Computed values

r²SCAN run on ordered Cd0.5Mg0.5S [Pmn21], [001] axis strained uniaxially by -2.4% finished: calculated bandgap energy = 2.55 eV
LDA run on TaRuCo [P63/mmc], at 3 GPa finished: calculated bandgap energy = 0.00 eV
HSE06 run on MgTiGa2 [P4/mmm], with the lattice vectors of MgZrGa2 finished: calculated bandgap energy = 0.00 eV
PBEsol run on LaIrGaN [P4/nmm], with the lattice vectors of LaPtGaN finished: calculated bandgap energy = 0.00 eV
LDA run on Hf5Si [R32], with the lattice vectors of Ti5Si finished: calculated bandgap energy = 0.00 eV
PBEsol run on BaSe [R3m], with the lattice vectors of BaTe finished: calculated bandgap energy = 2.05 eV; vs experiment: unstrained BaSe (Fm-3m): band gap 3.7 eV
HSE06 run on BaNiO3 [P63mc], [1-100] axis strained uniaxially by +1.6% finished: calculated bandgap energy = 3.16 eV
HSE06 run on Bi3Sb2S [P-3m1] finished: calculated bandgap energy = 0.00 eV
HSE03 run on Ta8Ag [I4/mmm] finished: calculated bandgap energy = 0.00 eV
WC run on PbSiO4 [P-421m] (remark: doubtful: the gap is so narrow that the bands may be crossed or inverted) finished: calculated bandgap energy = 0.12 eV
PBEsol run on AgGaSe2 [P-4m2], [110] axis strained uniaxially by +1.6% finished: calculated bandgap energy = 0.00 eV; vs experiment: unstrained AgGaSe2 (I-42d): band gap 1.83 eV (polycrystal, 10 K, photoluminescence)
DD-PBE0 run on CsSnF2Br [Cm], [010] axis strained uniaxially by -1.5% finished: calculated bandgap energy = 5.05 eV
LDA run on Ti2CuAl3 [R-3m], (11-20) in-plane biaxial strain of +0.75% finished: calculated bandgap energy = 0.00 eV
HSE06 run on Ba2TiTaO6 [Fm-3m] finished: calculated bandgap energy = 0.00 eV
r2SCAN+SOC run on InGa2Ge [R-3m] finished: calculated bandgap energy = 0.00 eV
HSE06 run on MoRuIrO6 [P3m1], (0001) in-plane biaxial strain of -0.5% finished: calculated bandgap energy = 0.00 eV
LDA run on SrGa4O7 [C2/c], uniaxially strained by +1.6% along [001], zero transverse strain finished: calculated bandgap energy = 2.46 eV
vdW-DF3-opt1 run on Cd3Mg2SSe4 [R3m] finished: calculated bandgap energy = 0.88 eV
r²SCAN run on CdHgC4N4S4 [I-4] finished: calculated bandgap energy = 2.85 eV; vs experiment: band gap 3.27 eV
HSE06 run on ordered Mg0.25Cd0.75S [C2/m] finished: calculated bandgap energy = 1.53 eV
DD-PBE0 run on Rb2TeBr4 [I4/mmm], with the lattice vectors of Rb2SeBr4 finished: calculated bandgap energy = 3.96 eV
HSE06 run on LaLuS2 [R3m] finished: calculated bandgap energy = 0.00 eV
HSE06 run on theta-Al2O3, at 1.5 GPa finished: calculated bandgap energy = 6.65 eV; vs experiment: Al2O3 (θ, C2/m) at ambient pressure: band gap 7.4 eV
WC run on Ga4AsN3 [P-43m] finished: calculated bandgap energy = 0.00 eV